Simulation summary

With PBE, we obtain for tetragonal Al<sub>5</sub>Mo<sub>3</sub> (#123) a lattice constant a of 3.827 Å, a lattice constant c of 8.372 Å, a density of 5.725 g/cm³ and a mean distance to the nearest neighbour of 2.706 Å.
With PBEsol, we obtain for rhombohedral InScN<sub>2</sub> (#166) a static dielectric constant of 42.6.
With rev-vdW-DF2, we obtain for orthorhombic MoWNb<sub>2</sub>Se<sub>8</sub> (#25) a density of states within about 0.4 eV of the Fermi level of 0.560 states/eV per atom.
With PBEsol, we obtain for B1 GeC a bulk modulus of 186 GPa.
Calculations on rhombohedral TiHfCs<sub>4</sub>Cl<sub>12</sub> (#166) with PBE yield a volume of 33.2 Å³ per atom.
Calculations on tetragonal AlLaO<sub>3</sub> (#140) with PBE yield a hole mass (harmonic mean over directions) of 1.415 m_e.
Calculations on cubic TiSrO<sub>3</sub> with PBEsol yield a theoretical band gap of 1.81 eV. As measured, it has a band gap of 3.2 eV (cubic perovskite).
With PBEsol, we obtain for trigonal Ge<sub>5</sub>Si<sub>2</sub>C (#156) (ε_[11-20] = -1.5%, uniaxial) a theoretical band gap of 0.00 eV.
Calculations on cubic perovskite RbZnF3 (Pm-3m) (-1% biaxial strain in the (110) plane) with PBE+D3 yield a volume of 14.6 Å³ per atom. As measured, unstrained RbZnF3 (P63/mmc) has a volume of 14.50 Å³/atom (diffraction).
Calculations on Na8IrPtO8 (P4/m) with vdW-DF2 (remark: doubtful: a missing or small moment may come from starting with too little spin, or none) yield a density of states within about 0.4 eV of the Fermi level of 0.745 states/eV per atom.
With r2SCAN, we obtain for hexagonal SiO<sub>2</sub> (#180) a formation energy of -3.01 eV per atom. In experiments on SiO2 (alpha quartz, P3121), the formation enthalpy is -910.94 kJ/mol, or -3.1471 eV/atom.
Calculations on tetragonal GaIn<sub>2</sub>P<sub>2</sub>Sb (#107) with PET-OMat-S (machine-learned potential) yield a volume of 22.8 Å³ per atom.
Calculations on cubic AlSb (#216) with PET-MAD-S 1.6 (machine-learned potential) yield a volume of 29.6 Å³ per atom. Measurements on it find a volume of 28.86 Å³/atom (diffraction).
With MACE-MPA-0 (machine-learned potential), we obtain for Hg2MgSTe2 (Imm2) (-1% uniaxial strain along [100]) an energy relative to the unstrained cell of 0.461 meV/atom and a uniaxial stress, positive in tension of -0.447 GPa.
Calculations on fluorite-type Al<sub>2</sub>Pt with PET-OMat-S (machine-learned potential) yield a volume of 17.6 Å³ per atom. In the lab, it shows a volume of 17.20 Å³/atom (diffraction).
With rev-vdW-DF2, we obtain for orthorhombic Pb<sub>3</sub>SO<sub>6</sub> (#63) a volume of 18.1 Å³ per atom. Experiment gives Pb3SO6 (P21/m) a volume of 16.23 Å³/atom (diffraction).
With rev-vdW-DF2, we obtain for hexagonal WReS2Te2 (P-6m2, hexagonal) (on the lattice of VReS2Te2) a density of states within about 0.2 eV of the Fermi level of 0.468 states/eV per atom.
Calculations on monoclinic CdNTe<sub>3</sub> (#12) with MACE-MPA-0 (machine-learned potential) (remark: doubtful: it includes the strain energy of another functional's geometry) yield a formation energy of 0.41 eV per atom.
Calculations on TaWCo6 (P-6m2) (-1.2% biaxial strain in the (11-20) plane) with PBEsol yield a volume of 11.1 Å³ per atom.
Calculations on ZrSe2 (P-3m1) with MACE-MPA-0 (machine-learned potential) (remark: doubtful: it includes the strain energy of another functional's geometry) yield a formation energy of -1.31 eV per atom.
With PET-MAD-S 1.6 (machine-learned potential), we obtain for rhombohedral Al<sub>2</sub>Ti<sub>5</sub>C<sub>3</sub> (#166) (ε_[0001] = +1%, uniaxial) an energy relative to the unstrained cell of 1.064 meV/atom and a uniaxial stress, positive in tension of 2.598 GPa.
Calculations on lithium niobate-type TiMgO<sub>3</sub> with HSEsol yield a theoretical band gap of 4.99 eV. Measurements on TiMgO3 (geikielite, R-3) find a band gap of 3.7 eV.
Calculations on fluorite CaF<sub>2</sub> (-0.5% (111) biaxial strain) with LDA yield a lattice constant a of 5.317 Å, a density of 3.450 g/cm³, a mean distance to the nearest neighbour of 2.299 Å, a shortest distance from Ca to its first shell of neighbours of 2.299 Å, a longest distance from Ca to its first shell of neighbours of 2.313 Å and a strain normal to the (111) plane of 0.500 %. Experiment gives unstrained CaF2 (CaF2 type, Fm-3m) a density of 3.18 g/cm³. Experiment gives unstrained CaF2 (Fm-3m) a = 5.45 Å.
Calculations on tetragonal Bi<sub>2</sub>MnCa (#129) (+1.2% (100) biaxial strain) with LDA yield a theoretical band gap of 0.00 eV. Experiment gives unstrained Bi2MnCa (P4/nmm) a band gap of 0 eV (a metal, no gap).